1. Sr6Al2O in Fm-3m: HSE06 formation energy -0.60 eV/atom
2. LiZr2Mo in P4/mmm, #123: PBEsol (remark: doubtful: it relaxed to a cell whose proportions differ from the given one's by over 8%) formation energy 0.11 eV/atom
3. L21 MnCo2Sn: r²SCAN formation energy -0.17 eV/atom [experimental value: formation enthalpy = -62.5 kJ/mol (give or take 0.029, at 298 K, by direct synthesis calorimetry)]
4. Nb4Co3PtSi8 in I-42m: N12 (remark: doubtful: it includes the strain energy of another functional's geometry) formation energy -0.77 eV/atom